First-principles data

GGA-PBEsol predicts that Li2PtGa (space group #216) has a K0 of 93 GPa.
GGA-PBEsol predicts that AlBP2 (space group R3m) (-1% biaxial strain in the (11-20) plane) has a K0 of 115 GPa.
When Si (diamond, Fd-3m) is measured, the bulk modulus is 99 GPa. GGA-PBEsol gives hexagonal diamond Si a K0 of 93 GPa.
When LiCl (Fm-3m) is measured, the bulk modulus is 31.5 GPa (single crystal, 298 K, single-crystal elastic constants). DFT-LDA gives rock-salt LiCl (space group Fm-3m) a K0 of 41 GPa.
Experiment gives InP (F-43m) at ambient pressure a bulk modulus of 71 GPa (from measured elastic constants). DFT-LDA gives zinc-blende InP (space group F-43m) (at 4 GPa) a K0 of 89 GPa.
Experiment gives HgTe (zincblende, F-43m) at ambient pressure a bulk modulus of 42.3 GPa. GGA-PBEsol predicts that zincblende HgTe (at 2 GPa) has a K0 of 52 GPa.
Experimentally, HgS (cinnabar, P3121) has a bulk modulus of 19.4 GPa (diamond-anvil powder XRD). GGA-PBEsol predicts that zincblende HgS has a K0 of 60 GPa.
PET-OMAD-S (machine-learned potential) predicts that GeSi3 (space group #160) has a K0 of 82 GPa.
In experiments on Cu (Fm-3m), the bulk modulus is 140 GPa (293 K, soft). GGA-PBEsol predicts that Cu (space group Fm-3m) has a K0 of 165 GPa.
PET-OMAD-S (machine-learned potential) gives antiperovskite Sc3SnC a K0 of 103 GPa.
PET-MAD-S 1.6 (machine-learned potential) predicts that Ta2VN3 (space group #187) has a K0 of 298 GPa.
GGA-PBEsol gives HfNbSi2 (space group R-3m) a K0 of 142 GPa.
GGA-PBEsol predicts that CuAl3 (space group #139) has a K0 of 100 GPa.
EAM (force field) predicts that CuWAl6 (space group #123) has a K0 of 85 GPa.
GGA-PBEsol gives YMg2B6 (space group #166) a K0 of 158 GPa.
PET-MAD-S 1.6 (machine-learned potential) predicts that Ca3PCl3 (space group #221) has a K0 of 41 GPa.